Simulation summary

Lu2PdAg (P4/mmm, No. 123), +1.5% axial strain along [110] at fixed cross-section; MACE-MPA-0 (machine-learned potential); lowest Γ-point phonon frequency excluding acoustic modes (imaginary reported as negative): 52.29 cm-1
FeSi-type CrSi; r²SCAN; cell volume per atom: 12 Å³ per atom [expt.: volume 12.33 Å³/atom (diffraction)]